Calculated properties

r2SCAN meta-GGA predicts that a (001)-oriented IrCo surface [No. 141] (3.7 Å thick film) (remark: doubtful) has a net magnetization of 1.46 μB/atom.
DFT (PBEsol) predicts that Zr substituting for Sc (site 2 of 3) in Sc3Se2 [Pnma] (1 in 24) has a substitution energy E_sub of 0.36 eV.
PET-MAD-S 1.6 (machine-learned potential) gives Sb substituting for Sn (9-fold site) in LaRh6Sn4 [P-6m2] (1 in 12) a substitution energy E_sub of -0.37 eV.
GAM predicts that Cu-site Co in PdCuAl2 [No. 123] (1/8 substitution) has a density of electronic states g(E) within roughly 0.4 eV on either side of the Fermi level of 0.266 states/eV per atom.
MACE-MPA-0 (machine-learned potential) predicts that Sr3BiS4 [No. 139] has an isotropic shear modulus μ (Hill approximation) of 24.36 GPa, an aggregate Young's modulus Y (VRH) of 62.87 GPa, a stiffness matrix element C11 of 104.7 GPa, a stiffness matrix element C12 of 23.96 GPa, a stiffness matrix element C13 of 21.73 GPa and a stiffness matrix element C33 of 105.8 GPa.
r2SCAN meta-GGA gives neutral In on the W site in Ti4WIn3 [No. 123] (32-atom host supercell) a mean outward NN displacement Δr around the defect of 0.123 Å and a largest displacement magnitude among host-lattice atoms of 0.143 Å.
DFT (PBEsol) gives a neutral As vacancy in BaGeAs2O8 [No. 12] (36-atom supercell, elemental reference states) (remark: doubtful: two programs disagree under PBEsol) an E_form of 8.55 eV.
HISS predicts that Sr3Sn5 [No. 63] has a volume per atom of 31.6 Å³/atom. When it is measured, the volume is 30.90 Å³/atom (diffraction).
r2SCAN meta-GGA gives Ga4AsSb3 [P-4m2] a unit cell dimension a of 4.262 Å and a c-axis lattice parameter of 12.00 Å.
r2SCAN meta-GGA predicts that a neutral Sn vacancy in Y2SnC [No. 166] (28-atom host supercell) has a density of electronic states g(E) within roughly 0.4 eV on either side of the Fermi level of 0.320 states/eV per atom.
N12 gives the (100) surface of Ti2IrSi2 [P4/mbm] (12.2 Å film) a workfunction of 3.90 eV.
r2SCAN+D3(BJ) gives Zr2Sn3S3Se7 [Cm] a calculated energy band gap of 0.22 eV.
HSE06+D3(BJ) predicts that a nanosheet of BiSbSeTe2 [No. 166] (3 layers thick) has a calculated smallest valence-to-conduction band gap at the same k-point of 0.707 eV and a directional harmonic mean hole mass ⟨1/m_h*⟩⁻¹ of 1.290 mₑ.
HSE06 hybrid DFT predicts that Pt-site Bi in PtTeCl2 [No. 11] (1/8 substitution) (remark: doubtful: it includes the strain energy of another functional's geometry) has a substitution energy E_sub of 0.83 eV.
HSE06 hybrid DFT predicts that a (001)-oriented TiVGe surface [No. 139] (13.8 Å thick film) (remark: doubtful: it includes the strain energy of another functional's geometry) has a surface energy per unit area of 1.78 J/m^2.
r2SCAN meta-GGA predicts that Mo substituting for Cu in CuSiO3 [Pmma] (1 in 6) (remark: not the ground state; doubtful: the result may have an error that comes from the set-up or the analysis) has a maximum local spin moment of 1.496 μ_B.
r2SCAN meta-GGA gives BaRhCu2 [No. 160] (remark: doubtful: the average over energy may be far from the value at the Fermi level itself, and can even change the other way) a density of electronic states g(E) within roughly 0.4 eV on either side of the Fermi level of 0.534 states/eV per atom.
SCAN gives Se-site P (next to 1 Ag, 2 Al and 1 Sn) in AgAlSnSe4 [No. 74] (1/16 substitution) (remark: doubtful: it includes the strain energy of another functional's geometry) a substitution energy E_sub of 1.69 eV.
HISS+SOC gives the (11-20) surface of MgPb3S2Se2 [R3m] (4.1 Å film) a calculated energy band gap of 2.75 eV.
rVV10 gives Ag substituting for Ga in hexagonal GaTe [P63/mmc] (1 in 16) a density of electronic states g(E) within roughly 0.4 eV on either side of the Fermi level of 0.157 states/eV per atom.
N12 predicts that CaInGe [No. 194] has a density of electronic states g(E) within roughly 0.4 eV on either side of the Fermi level of 0.251 states/eV per atom.
r2SCAN meta-GGA predicts that the (11-20) surface of V3Mo2 [R-3m] (8.5 Å film) has a workfunction of 4.66 eV.
rVV10 gives IrSnS4 [No. 10] a heat of formation of -0.49 eV per atom.
r2SCAN meta-GGA gives the (100) surface of Nb2Ti3C5 [C2/m] (8.9 Å film) a workfunction of 3.91 eV.
HSE12 gives the (110) surface of Fe5Pt2Pd2Ni [P4mm] (3.7 Å film) a workfunction of 4.68 eV.
HSE06 hybrid DFT predicts that Ba2ThCu2Se5 [No. 12] has a closest atom–atom distance of 2.457 Å.
DFT-LDA predicts that a (010)-oriented AgCuO2 surface [No. 14] (4.9 Å thick film) has a workfunction of 5.54 eV.
optB88-vdW predicts that Al-site Pb (next to 10 Al, 1 Mo and 1 Ta) in TaMoCo3Al7 [No. 1] (1/21 substitution) (remark: doubtful: it includes the strain energy of another functional's geometry) has a substitution energy E_sub of 2.18 eV.
AM05 gives the (010) surface of TiNb2Mo3 [Amm2] (9.1 Å film) (remark: doubtful: it includes the strain energy of another functional's geometry) a surface energy per unit area of 2.71 J/m^2.
WC gives Al-site Fe in silver aluminum oxide [No. 33] (1/8 substitution) a total spin magnetic moment of the cell of 5 μ_B and a maximum local spin moment of 3.870 μ_B.
HSE06 hybrid DFT predicts that Si-site Al (site 1 of 2) in dizirconium silicide [No. 157] (1/9 substitution) has a density of electronic states g(E) within roughly 0.4 eV on either side of the Fermi level of 0.584 states/eV per atom.
DFT (PBEsol) predicts that a (110)-oriented Mg2PdBi surface [No. 123] (4.6 Å thick film) has a calculated energy band gap of 0.00 eV.